First-principles data

Crystal	Space group	Case	experiment	Theory	Remark	Result
InAlO3	R32, #155	Zn(In) center, 1 in 8	-	vdW-DF-cx	doubtful: it includes the strain energy of another functional's geometry	substitutional energy 1.6 eV
Cd	Fm-3m	(001) surface, 13.5 Å film	-	SCAN	doubtful	electronic density of states near the Fermi level (within about 0.2 eV) 0.372 states/eV per atom
InP	P4/nmm	-	InP (F-43m): formation enthalpy -75 kJ/mol (298 K, thermochemical tables)	PBE+D3	doubtful: it includes the strain energy of another functional's geometry	ΔH_f 0.1 eV atom⁻¹
rock-salt CrN	Fm-3m, #225	W(Cr) center, 1 in 16	-	SevenNet-0 (machine-learned potential)	not the ground state	substitutional energy 0.3 eV
rock-salt LiCl	Fm-3m	-	band gap 9.5 eV (approximate, exciton absorption not clearly separated, optical absorption)	MS2	-	theoretical lowest direct bandgap 7.218 eV
PtNi2 (100) surface	I4/mmm, #139	5.3 Å film	-	DFT-LDA	-	E_surf 2.5 J m⁻²
Ti2N2O	Cmc21	(010) surface, 12.1 Å film	-	GGA-PBE	-	VBM depth below vacuum 4.6 eV
corundum-type Lu2S3	-	-	-	GGA-PBEsol	-	ΔH_f -2.0 eV atom⁻¹
MoReS2Te2 (110) surface	Imm2, #44	5.0 Å film	-	r2SCAN+rVV10	doubtful: it includes the strain energy of another functional's geometry	E_surf 0.7 J m⁻²
VSe2	P-3m1, #164	2D sheet, 2 layers	-	vdW-DF-cx	not the ground state	electronic density of states near the Fermi level (within about 0.2 eV) 0.625 states/eV per atom; spin polarization around the Fermi energy -7.36 %; maximum spin magnetic moment on a single atom 0.540 Bohr magnetons
Hf6ZrN7	C2/m, #12	-	-	DFT-LDA	-	electronic density of states near the Fermi level (within about 0.4 eV) 0.317 states/eV per atom
ordered Zr0.5Ti0.5Se2	P2/m, #10	2D sheet, 1 layer	-	PBE+D3(BJ)	-	ΔH_f -1.1 eV atom⁻¹